According to DD-r2SCANH, orthorhombic Au2 Cl1 Cs3 (Immm, orthorhombic) has a computed smallest direct gap of 4.301 eV.
According to PET-OMAD-S (machine-learned potential), hexagonal Ga1 In1 Pd2 Ti2 (P-6m2, hexagonal) (remark: without LO-TO splitting) has an ω_max(Γ) of 264 cm⁻¹.
According to DFT-r2SCAN, KCuO2 (Cmcm) has a mean atomic volume of 17.3 A^3/atom. Experiment gives KCuO2 (Cmcm) a volume of 17.39 Å³/atom (diffraction).
At the HSEsol level, tetragonal Al1 Ca1 Zn1 (P4/nmm, tetragonal) shows a computed E_gap of 0.00 eV.
At the r2SCAN+D3(BJ) level, rhombohedral H1 Ta1 Te2 (R3m, rhombohedral) shows an electron band mass of 0.43 m₀.
According to MACE-MPA-0 (machine-learned potential), tetragonal In2 Pt3 Ti1 (P4/mmm, tetragonal) (remark: doubtful: it relaxed to a cell whose proportions differ from the given one's by over 8%) has a mean atomic volume of 17.4 A^3/atom.
At the DFT-PBEsol level, cubic C1 Sn7 (P-43m, cubic) shows a density of electronic states g(E) within roughly 0.4 eV on either side of the Fermi level of 0.381 states/eV per atom and a ΔH_mix from the Fd-3m end members C and Sn of 397.1 meV/atom.
According to AM05, NiAgBi4 (P4/mmm) has a density of electronic states g(E) within roughly 0.2 eV on either side of the Fermi level of 0.397 states/eV per atom.
At the DFT-r2SCAN level, trigonal Al4 In2 P3 Sb3 (P3m1, trigonal) (-3% (11-20) biaxial strain, out-of-plane dimension fixed) shows an avg. NN distance rNN of 2.449 angstrom, a smallest first-neighbour distance of aluminum of 2.316 angstrom and a maximum first-shell Al–neighbour separation r_max of 2.601 angstrom.
According to PET-OMat-S (machine-learned potential), rhombohedral Cs1 Li2 P1 (R-3m, rhombohedral) has a lowest optical-branch frequency at the BZ center (negative for an imaginary mode) of -25.88 cm⁻¹.
According to PET-OMAD-S (machine-learned potential), fluorite-type PtSn2 (Fm-3m, cubic) (biaxially strained by +2.4% in the (110) plane) has a mean atomic volume of 22.7 A^3/atom. Experiment gives unstrained PtSn2 (Fm-3m) a volume of 22.19 Å³/atom (diffraction).
According to vdW-DF-C09, orthorhombic Hf1 Sc9 Zr2 (Immm, orthorhombic) has a density of electronic states g(E) within roughly 0.4 eV on either side of the Fermi level of 1.561 states/eV per atom.